{"compound": "Sn4Mo3ReW4", "space_group": "Amm2", "system": "+0.75% isotropic strain within the (100) plane", "method": "HSE06", "volume [Å³ per atom]": 18.5}
{"compound": "Al3Zr2", "space_group": "Fdd2", "system": "-1% isotropic strain within the (001) plane", "method": "MS-B86bl", "volume [Å³ per atom]": 18.5}
{"compound": "CaTa2O6", "space_group": "P4/mmm", "method": "SevenNet-l3i5 (machine-learned potential)", "volume [Å³ per atom]": 13.8, "observed": "CaTa2O6 (Pnma): volume = 12.41 Å³/atom (diffraction)"}
{"compound": "Yb3InC", "space_group": "Pm-3m", "method": "r2SCAN", "remark": "doubtful: two programs disagree under PBEsol", "volume [Å³ per atom]": 24.7}
{"compound": "Cu5AgNi2", "space_group": "C2/m", "method": "PET-OMat-S (machine-learned potential)", "volume [Å³ per atom]": 12.3}
{"compound": "AlRh6Zr", "space_group": "P4/mmm", "system": "-2% isotropic strain within the (001) plane", "method": "SevenNet-0 (machine-learned potential)", "volume [Å³ per atom]": 14.8}
{"compound": "alpha-PbO", "method": "rVV10", "volume [Å³ per atom]": 19.3, "observed": "volume = 19.88 Å³/atom (300 K, diffraction)"}
{"compound": "Sn3Ge3SeS3Te2", "space_group": "P1", "system": "50% unlike-species pairs, P1 ordering", "method": "PBEsol", "volume [Å³ per atom]": 24.3}
{"compound": "HfAg2SO6", "space_group": "R3", "method": "SevenNet-l3i5 (machine-learned potential)", "volume [Å³ per atom]": 13.2}
{"compound": "PbH3BrClF", "space_group": "Pnma", "method": "HSE06+D3(BJ)", "volume [Å³ per atom]": 21.1}
{"compound": "ordered NaAlSe0.5S1.5", "space_group": "C2", "method": "PET-MAD-S 1.6 (machine-learned potential)", "volume [Å³ per atom]": 23.4}
{"compound": "Hf6AlGa", "space_group": "P-6m2", "method": "r2SCAN", "volume [Å³ per atom]": 20.0}
{"compound": "CoPdPtFe", "space_group": "I-4m2", "method": "EAM (force field)", "volume [Å³ per atom]": 12.9}
{"compound": "Ba2PBr", "space_group": "R-3m", "method": "rSCAN", "volume [Å³ per atom]": 37.5}
{"compound": "ordered In0.4Al0.6N", "space_group": "C2/m", "method": "PET-MAD-S 1.6+D3(BJ) (machine-learned potential)", "volume [Å³ per atom]": 9.9}
{"compound": "Ti2Al3Ir3", "space_group": "R-3m", "method": "HSE06", "volume [Å³ per atom]": 14.7}
{"compound": "Mg3ZnO4", "space_group": "Pmmm", "system": "+2% biaxial strain in the (100) plane", "method": "rSCAN", "volume [Å³ per atom]": 9.6}
{"compound": "Zn2SnCaO4", "space_group": "P2/m", "method": "MACE-MPA-0 (machine-learned potential)", "volume [Å³ per atom]": 12.7}
{"compound": "SnHgAgLiS3Te", "space_group": "Cm", "method": "PBEsol", "volume [Å³ per atom]": 25.3}
{"compound": "TiIr", "space_group": "P4/mmm", "method": "r2SCAN", "volume [Å³ per atom]": 14.9, "observed": "volume = 14.74 Å³/atom (diffraction)"}
{"compound": "Ir4Hg3Si", "space_group": "I4/mmm", "method": "PBEsol", "volume [Å³ per atom]": 15.8}
{"compound": "MnTiVO4", "space_group": "Cm", "system": "+1.6% biaxial strain in the (010) plane", "method": "PBEsol", "volume [Å³ per atom]": 10.4}
{"compound": "AsO2", "space_group": "C2/m", "method": "HSE06+D3", "volume [Å³ per atom]": 12.9, "observed": "AsO2 (Pnma): volume = 13.63 Å³/atom (diffraction)"}
{"compound": "ordered LuSc3Sb0.5As3.5", "space_group": "Imm2", "method": "MS-B86bl", "volume [Å³ per atom]": 21.9}